In experiments on unstrained Cu2CdSiS4 (Pmn21), the band gap is 2.52 eV (powder, UV/Vis/NIR diffuse reflectance). Calculations on Cu2CdSiS4 [Pmn21] (+0.75% uniaxial strain along [010]) with HLE17 yield a theoretical band gap of 2.01 eV.

Calculations on cubic Ni8N [Fm-3m, #225] with HSE06 hybrid DFT yield a theoretical band gap of 0.00 eV.

Calculations on NbAu3 [R-3m] with HSE06 hybrid DFT (remark: doubtful: it relaxed to a cell whose proportions differ from the given one's by over 8%) yield a theoretical band gap of 0.00 eV.

In experiments on InCuSe2 (phase not stated), the band gap is 1.04 eV (bulk material). With DFT (PBEsol), we obtain for rhombohedral InCuSe2 [R-3m, #166] (remark: doubtful: the gap is so narrow that the bands may be crossed or inverted) a theoretical band gap of 0.11 eV.

Calculations on TiMoS4 [R3m] (-1.6% uniaxial strain along [1-100]) with HSE06+D3(BJ) yield a theoretical band gap of 0.00 eV.

With SCAN0, we obtain for tetragonal AgAuCuPSe4 [I-4, #82] a theoretical band gap of 1.88 eV.

Calculations on tetragonal Ti3Fe2Ni [P4/mmm, #123] with HISS yield a theoretical band gap of 0.00 eV.

With HSE06 hybrid DFT, we obtain for MgHf3P4 [Pm-3m] a theoretical band gap of 0.00 eV.

Calculations on tetragonal Ba2SrRuO6 [I4/m, #87] with r2SCAN meta-GGA (remark: not the ground state) yield a theoretical band gap of 0.00 eV.

With LDA (VWN), we obtain for Mg2Cu3As [R-3m] a theoretical band gap of 0.00 eV.

With BLYP, we obtain for orthorhombic BaPdSi3 [Fmm2, #42] a theoretical band gap of 0.00 eV.

In the lab, unstrained Bi2Te2S (R-3m) shows a band gap of 0.22 eV (polycrystal, from the Seebeck coefficient against temperature). With evGW0@r2SCAN, we obtain for tetradymite (Bi2Te2S) [R-3m, #166] (+1.12% shear strain between [1-100] and [0001]) a theoretical band gap of 0.74 eV.

Calculations on orthorhombic Cu5Ga [Cmmm, #65] (+2% biaxial strain in the (001) plane, other dimensions held) with r2SCAN+D3(BJ)-ATM yield a theoretical band gap of 0.00 eV.

With HSE06 hybrid DFT, we obtain for trigonal Pt9Al2Sn [P-3m1, #164] a theoretical band gap of 0.00 eV.

With LDA+SOC, we obtain for cubic Cs2NiF6 [Fm-3m, #225] a theoretical band gap of 1.62 eV.

Calculations on monoclinic Sr2TaNbO7 [Cm, #8] with HSE06 hybrid DFT yield a theoretical band gap of 5.80 eV.

With HSE06 hybrid DFT, we obtain for tetragonal LiZn2GaO4 [I-42m, #121] a theoretical band gap of 3.58 eV.

Calculations on orthorhombic TiGe [Pnma, #62] (on the lattice of TiSi) with r2SCAN meta-GGA yield a theoretical band gap of 0.00 eV.

With r2SCAN meta-GGA, we obtain for tetragonal Cu2HgPbS4 [I-42m, #121] (+1% biaxial strain in the (001) plane) a theoretical band gap of 0.00 eV.

Calculations on orthorhombic InAl3Sb4 [Pmm2, #25] with HSE06 hybrid DFT yield a theoretical band gap of 1.52 eV.

With HSE06 hybrid DFT, we obtain for monoclinic Li2Ga2SSe3 [C2, #5] a theoretical band gap of 3.40 eV.

With LDA+U, we obtain for tetragonal NbVBr6 [I4/mmm, #139] a theoretical band gap of 0.00 eV.

Calculations on orthorhombic Ge2N2O [Cmc21, #36] (+1% uniaxial strain along [010]) with revPBE0 yield a theoretical band gap of 5.24 eV.

With HSE06 hybrid DFT, we obtain for tetragonal Nb2VBi [P4/mmm, #123] a theoretical band gap of 0.00 eV.